Simulation summary

Formula & Space group & System & Method & Remark & Result & lab value \\
\hline
vacancy-ordered double perovskite rubidium hexabromostannate(IV) & No. 225 & - & PET-OMat-S+D3(BJ) (machine-learned potential) & - & Voigt–Reuss–Hill shear modulus 6.72 GPa; Young's modulus (Voigt–Reuss–Hill average) 17.50 GPa; C11 20.45 GPa; C12 11.91 GPa; C44 9.10 GPa; Poisson's ratio νH in the Hill approximation 0.302 & C11 = 19 GPa (Brillouin scattering / ultrasonics), C12 = 10.4 GPa (Brillouin scattering / ultrasonics), C44 = 8.4 GPa (Brillouin scattering / ultrasonics) \\
HfSeTe & - & two-dimensional crystal & PBE & doubtful & valence band maximum below the vacuum level 5.4 eV & - \\